GaBa in Cmcm was studied in DFT-PBE, where its magnetic moment equals 0.00 μB/atom.
thallium tungstate (Tl<sub>2</sub>WO<sub>4</sub>) in P-3m1 was studied in r2SCAN+rVV10, where its calculated band gap equals 3.38 eV.
Within r2SCAN+rVV10, CdSb<sub>2</sub>O<sub>6</sub> in P-31m is found to have a ρ of 6.57 g/cm³, a formation energy with respect to competing phases of 6 meV per atom and a cohesive energy (E<sub>coh</sub>) of 4.27 eV/atom.
Within our DFT code (r2SCAN), beryllium-doped GaAs with a dopant concentration of 10^19.25 cm⁻³, grown at 900 °C and anion share 1 is found to have a decimal logarithm of the hole number density per cubic centimetre of 19.24, a log10 of the compensating charge density in cm⁻³ of 17.39, a log₁₀(solubility/cm⁻³) of 20.18 and a thermodynamic supersaturation of -0.464 eV.
Within DD-r2SCANH, K3NaCr2O8 in P-3m1 is found to have a DD-r2SCANH minimum direct gap minus fundamental gap of 0.04 eV.
Within an independent-particle absorption spectrum with spin-orbit coupling (PBE, with HSE06's shift), Cu<sub>2</sub>LiI<sub>3</sub> in Imm2 (gap: HSE06, wavelength: 589, thickness: 500) is found to have a calculated absorption onset relative to the band gap with spin–orbit coupling of 0.05 eV, a polarization anisotropy of the absorption onset with spin-orbit coupling of 0.05 eV, an absorption coefficient α at λ = 589 nm (SOC included) of 0.00 per μm, a solar cell efficiency limit η<sub>max</sub> at 500 nm absorber thickness including spin-orbit interaction of 2.5 %, a refractive index n at 589 nm (with SOC) of 2.24 and a birefringence Δn at 589 nm including spin-orbit coupling of 0.032.
Ca<sub>3</sub>SrO<sub>4</sub> in C2/m was studied in DFT (r2SCAN), where its calculated smallest valence-to-conduction band separation at the same k-point equals 4.31 eV.
Within hybrid DFT (HSE06), AlTlO<sub>2</sub> in R32 is found to have a calculated band gap of 3.41 eV.
Within DFT (r2SCAN), LaNi2Be2 in I4/mmm is found to have an average volume per atom of 14.8 Å^3/atom.
HfPdF<sub>8</sub> in C2/m was studied in r2SCAN+rVV10, where its ρ equals 5.80 g/cm³, its formation energy with respect to competing phases equals 153 meV per atom and its cohesive energy (E<sub>coh</sub>) equals 4.42 eV/atom.
Within DFT (r2SCAN), L21 GaTaNi<sub>2</sub> is found to have an average volume per atom of 13.0 Å^3/atom. In the lab, it shows a volume of 13.05 Å³/atom (diffraction).
Within DFT (r2SCAN), 2H-copper scandium oxide is found to have a ρ of 4.59 g/cm³, a formation energy with respect to competing phases of 12 meV per atom and a cohesive energy (E<sub>coh</sub>) of 5.99 eV/atom.
Within DFT (r2SCAN), W<sub>2</sub>Tb<sub>2</sub>Si<sub>2</sub>C in I4/mmm is found to have an average volume per atom of 18.1 Å^3/atom.
hexagonal 4H-SiC with Al at a doping level of 10^19.2 cm⁻³ (growth conditions: 1600 °C, anion share 0.7) was studied in VASP (PBEsol), where its decimal logarithm of the hole number density per cubic centimetre equals 18.44, its acceptor ionisation energy equals 0.160 eV, its log10 of the compensating charge density in cm⁻³ equals 13.76, its log₁₀(solubility/cm⁻³) equals 20.09 and its thermodynamic supersaturation equals -0.614 eV.
Within DFT (r2SCAN), Os<sub>2</sub>RuRe<sub>2</sub> in Ama2 is found to have a ΔE<sub>f</sub> of -0.09 eV/atom.
Within VASP (PBE+U), the silicon pair defect in GaN is found to have a defect level above the VBM of 1.107 eV, a photoluminescence (PL) transition energy of 1.88 eV and a radiative electron capture coefficient of 1.48 10⁻¹³ cm³/s.